Computed values

vdW-DF-cx run on In₄(P₂S₆)₃ (P2₁/c) finished: V/N = 22.2 Å³ per atom; vs experiment: volume = 22.39 Å³/atom (diffraction)
HSE06, corrected for spin-orbit coupling run on RbSn₂Br₅ (I4/mcm) finished: theoretical minimum direct band gap = 3.22 eV; vs experiment: band gap = 3.08 eV (powder, diffuse reflectance)
an optimally tuned hybrid with spin-orbit coupling run on CsCdAuS2 (Cmme), on the r2SCAN+rVV10 structure finished: theoretical band-gap energy = 3.48 eV; vs experiment: CsCdAuS2 (orthorhombic): band gap = 3.06 eV
HSE06+D3 run on CeCu₂Si₂ (I4/mmm) finished: unit cell dimension a = 4.024 Å, cell parameter along the c axis = 9.782 Å; vs experiment: a = 4.092, c = 9.91 Å (198 K, diffraction)
r2SCAN+D3 run on Hg3AsS4Cl (P63mc) finished: V/N = 24.2 Å³ per atom
optB86b-vdW run on lacunar spinel AlV₄S₈ (F-43m) finished: V/N = 17.0 Å³ per atom
HSE run on VCl₃ (R-3) finished: V/N = 27.6 Å³ per atom; vs experiment: volume = 22.62 Å³/atom (diffraction)
B3LYP run on Al2SiO4(OH)2 (Pnma) finished: formation energy = -2.61 eV/atom
revPBE+D3 run on CaFeSi2O6 (C2/c) (remark: in its own antiferromagnetic order) finished: total magnetic moment per atom = 0.00 Bohr magnetons per atom
r2SCAN+rVV10 run on Li₂In₂GeSe₆ (Cc) finished: cohesive energy = 3.44 eV/atom
r2SCAN+D4 run on marcasite-type FeSe₂ (Pnnm) finished: total magnetic moment per atom = 0.00 Bohr magnetons per atom
HSE06+D3 run on K₂WO₄ (C2/m) finished: theoretical minimum direct band gap = 6.52 eV
LAK run on L12 ScPt3 (Pm-3m) finished: V/N = 16.4 Å³ per atom; vs experiment: volume = 15.45 Å³/atom (diffraction)
HSE06, corrected for spin-orbit coupling run on rocksalt PbTe (Fm-3m) finished: theoretical band-gap energy = 0.22 eV; vs experiment: band gap = 0.19 eV (rock salt, 4 K, earlier experiment)
LAK, Reuss's bound, as under hydrostatic pressure run on huntite-type YAl₃(BO₃)₄ finished: bulk modulus B = 196 GPa
r2SCAN+D3 run on Ag (Fm-3m) finished: bulk modulus B = 113 GPa; vs experiment: bulk modulus = 105 GPa